V2O3 (space group C2/c) / r2SCAN+U / highest lattice vibrational frequency: 697 cm^-1 / highest LO phonon frequency at Γ: 697 cm^-1 / arithmetic mean of the phonon frequencies: 389 cm^-1 / Debye temperature Θ$_D$ based on the mean phonon frequency ⟨ω⟩: 746 K / widest phononic band gap: 0 cm^-1 / zero-point energy correction: 72.3 meV/atom [measured: V2O3 (phase not stated): Debye temperature 610 K (150 to 273 K, calorimetric)]
Ba$_3$HfRu$_2$O$_9$ (space group P6$_3$/mmc) / DFT (r2SCAN) (remark: has imaginary modes; may be too low, without LO-TO splitting) / highest lattice vibrational frequency: 791 cm^-1
YVF$_7$ (space group P2$_1$/c) / r2SCAN+U / highest lattice vibrational frequency: 737 cm^-1 / highest LO phonon frequency at Γ: 737 cm^-1 / arithmetic mean of the phonon frequencies: 295 cm^-1 / Debye temperature Θ$_D$ based on the mean phonon frequency ⟨ω⟩: 566 K / widest phononic band gap: 57 cm^-1 / zero-point energy correction: 54.9 meV/atom
ScNiSi (space group Pnma) / DFT (r2SCAN) / highest lattice vibrational frequency: 397 cm^-1 / arithmetic mean of the phonon frequencies: 230 cm^-1 / Debye temperature Θ$_D$ based on the mean phonon frequency ⟨ω⟩: 441 K / widest phononic band gap: 25 cm^-1 / zero-point energy correction: 42.8 meV/atom / specific heat capacity at constant volume c$_V$ (T = 298 K): 0.508 J/g·K
CaPt$_3$O$_6$ (space group Cmmm) / DFT (r2SCAN) / highest lattice vibrational frequency: 718 cm^-1 / highest LO phonon frequency at Γ: 685 cm^-1 / arithmetic mean of the phonon frequencies: 387 cm^-1 / Debye temperature Θ$_D$ based on the mean phonon frequency ⟨ω⟩: 743 K / widest phononic band gap: 0 cm^-1 / zero-point energy correction: 72.1 meV/atom
Sr$_2$Fe$_2$OS$_2$F$_2$ (space group I4/mmm) / DFT (r2SCAN) / highest lattice vibrational frequency: 528 cm^-1 / arithmetic mean of the phonon frequencies: 210 cm^-1 / Debye temperature Θ$_D$ based on the mean phonon frequency ⟨ω⟩: 404 K / widest phononic band gap: 57 cm^-1 / zero-point energy correction: 39.1 meV/atom / specific heat capacity at constant volume c$_V$ (T = 298 K): 0.501 J/g·K
BiTa$_7$O$_{19}$ (space group P$\bar{6}$c2) / DFT (r2SCAN) / highest lattice vibrational frequency: 992 cm^-1 / arithmetic mean of the phonon frequencies: 369 cm^-1 / Debye temperature Θ$_D$ based on the mean phonon frequency ⟨ω⟩: 708 K / widest phononic band gap: 24 cm^-1 / zero-point energy correction: 68.7 meV/atom / specific heat capacity at constant volume c$_V$ (T = 298 K): 0.285 J/g·K
CdI$_2$ (space group R$\bar{3}$m) / r2SCAN+rVV10 / highest lattice vibrational frequency: 150 cm^-1 / arithmetic mean of the phonon frequencies: 80 cm^-1 / Debye temperature Θ$_D$ based on the mean phonon frequency ⟨ω⟩: 153 K / widest phononic band gap: 0 cm^-1 / zero-point energy correction: 14.8 meV/atom / specific heat capacity at constant volume c$_V$ (T = 298 K): 0.201 J/g·K [measured: CdI2 (CdI2 type, P-3m1): Debye temperature 123.7 K (298 K, from elastic constants, Hill average from single-crystal constants, Brillouin scattering)]
YPdGa (space group Pnma) / DFT (r2SCAN) / highest lattice vibrational frequency: 210 cm^-1 / arithmetic mean of the phonon frequencies: 129 cm^-1 / Debye temperature Θ$_D$ based on the mean phonon frequency ⟨ω⟩: 247 K / widest phononic band gap: 8 cm^-1 / zero-point energy correction: 24.0 meV/atom / specific heat capacity at constant volume c$_V$ (T = 298 K): 0.272 J/g·K
LiScO$_2$ (space group I4$_1$/amd) / DFT (r2SCAN) / highest lattice vibrational frequency: 767 cm^-1 / highest LO phonon frequency at Γ: 767 cm^-1 / arithmetic mean of the phonon frequencies: 363 cm^-1 / Debye temperature Θ$_D$ based on the mean phonon frequency ⟨ω⟩: 697 K / widest phononic band gap: 0 cm^-1 / zero-point energy correction: 67.6 meV/atom
Ba$_3$AlS$_4$Cl (space group Pnma) / r2SCAN+rVV10 / highest lattice vibrational frequency: 524 cm^-1 / highest LO phonon frequency at Γ: 524 cm^-1 / arithmetic mean of the phonon frequencies: 177 cm^-1 / Debye temperature Θ$_D$ based on the mean phonon frequency ⟨ω⟩: 339 K / widest phononic band gap: 131 cm^-1 / zero-point energy correction: 32.9 meV/atom
Y$_2$CoGa$_8$ (space group P4/mmm) / DFT (r2SCAN) / highest lattice vibrational frequency: 255 cm^-1 / arithmetic mean of the phonon frequencies: 147 cm^-1 / Debye temperature Θ$_D$ based on the mean phonon frequency ⟨ω⟩: 281 K / widest phononic band gap: 0 cm^-1 / zero-point energy correction: 27.3 meV/atom / specific heat capacity at constant volume c$_V$ (T = 298 K): 0.329 J/g·K [measured: Debye temperature 349 K (tetragonal, single crystal, calorimetric, heat capacity)]
Ni$_7$Pt (space group Fm$\bar{3}$m) / DFT (r2SCAN) / highest lattice vibrational frequency: 298 cm^-1 / arithmetic mean of the phonon frequencies: 193 cm^-1 / Debye temperature Θ$_D$ based on the mean phonon frequency ⟨ω⟩: 371 K / widest phononic band gap: 0 cm^-1 / zero-point energy correction: 35.9 meV/atom / specific heat capacity at constant volume c$_V$ (T = 298 K): 0.305 J/g·K
spinel CuZr$_2$S$_4$ / DFT (r2SCAN) / highest lattice vibrational frequency: 382 cm^-1 / arithmetic mean of the phonon frequencies: 210 cm^-1 / Debye temperature Θ$_D$ based on the mean phonon frequency ⟨ω⟩: 404 K / widest phononic band gap: 47 cm^-1 / zero-point energy correction: 39.1 meV/atom / specific heat capacity at constant volume c$_V$ (T = 298 K): 0.423 J/g·K
Ba3Ca3As4P2 (space group P-62m) / r2SCAN+rVV10 / highest lattice vibrational frequency: 304 cm^-1 / arithmetic mean of the phonon frequencies: 140 cm^-1 / Debye temperature Θ$_D$ based on the mean phonon frequency ⟨ω⟩: 269 K / widest phononic band gap: 30 cm^-1 / zero-point energy correction: 26.1 meV/atom / specific heat capacity at constant volume c$_V$ (T = 298 K): 0.320 J/g·K
Sr$_3$Ga$_2$N$_4$ (space group Pnna) / DFT (r2SCAN) / highest lattice vibrational frequency: 647 cm^-1 / highest LO phonon frequency at Γ: 647 cm^-1 / arithmetic mean of the phonon frequencies: 283 cm^-1 / Debye temperature Θ$_D$ based on the mean phonon frequency ⟨ω⟩: 543 K / widest phononic band gap: 18 cm^-1 / zero-point energy correction: 52.6 meV/atom
CrNbSe$_4$S (space group P2$_1$/m) / r2SCAN+rVV10 / highest lattice vibrational frequency: 367 cm^-1 / arithmetic mean of the phonon frequencies: 188 cm^-1 / Debye temperature Θ$_D$ based on the mean phonon frequency ⟨ω⟩: 360 K / widest phononic band gap: 13 cm^-1 / zero-point energy correction: 34.9 meV/atom / specific heat capacity at constant volume c$_V$ (T = 298 K): 0.328 J/g·K
HfTe$_3$ (space group P2$_1$/m) / r2SCAN+rVV10 / highest lattice vibrational frequency: 195 cm^-1 / arithmetic mean of the phonon frequencies: 107 cm^-1 / Debye temperature Θ$_D$ based on the mean phonon frequency ⟨ω⟩: 206 K / widest phononic band gap: 0 cm^-1 / zero-point energy correction: 20.0 meV/atom / specific heat capacity at constant volume c$_V$ (T = 298 K): 0.173 J/g·K
marcasite-type NiAs$_2$ / DFT (r2SCAN) / highest lattice vibrational frequency: 293 cm^-1 / arithmetic mean of the phonon frequencies: 198 cm^-1 / Debye temperature Θ$_D$ based on the mean phonon frequency ⟨ω⟩: 380 K / widest phononic band gap: 0 cm^-1 / zero-point energy correction: 36.8 meV/atom / specific heat capacity at constant volume c$_V$ (T = 298 K): 0.331 J/g·K
NiVO$_4$ (space group C2/m) / r2SCAN+U (remark: may be too low, without LO-TO splitting) / highest lattice vibrational frequency: 974 cm^-1
MgZn$_2$As$_2$ (space group P$\bar{3}$m1) / DFT (r2SCAN) / highest lattice vibrational frequency: 278 cm^-1 / highest LO phonon frequency at Γ: 273 cm^-1 / arithmetic mean of the phonon frequencies: 146 cm^-1 / Debye temperature Θ$_D$ based on the mean phonon frequency ⟨ω⟩: 280 K / widest phononic band gap: 0 cm^-1 / zero-point energy correction: 27.1 meV/atom
Ba$_2$Cu$_3$O$_4$F$_2$ (space group I4/mmm) / DFT (r2SCAN) (remark: may be too low, without LO-TO splitting) / highest lattice vibrational frequency: 616 cm^-1
InSn2Br5 (space group I4/mcm) / r2SCAN+rVV10 (remark: has imaginary modes) / highest lattice vibrational frequency: 185 cm^-1 / highest LO phonon frequency at Γ: 183 cm^-1
Ba2MgP2 (space group Ibam) / r2SCAN+rVV10 / highest lattice vibrational frequency: 343 cm^-1 / highest LO phonon frequency at Γ: 343 cm^-1 / arithmetic mean of the phonon frequencies: 163 cm^-1 / Debye temperature Θ$_D$ based on the mean phonon frequency ⟨ω⟩: 313 K / widest phononic band gap: 0 cm^-1 / zero-point energy correction: 30.3 meV/atom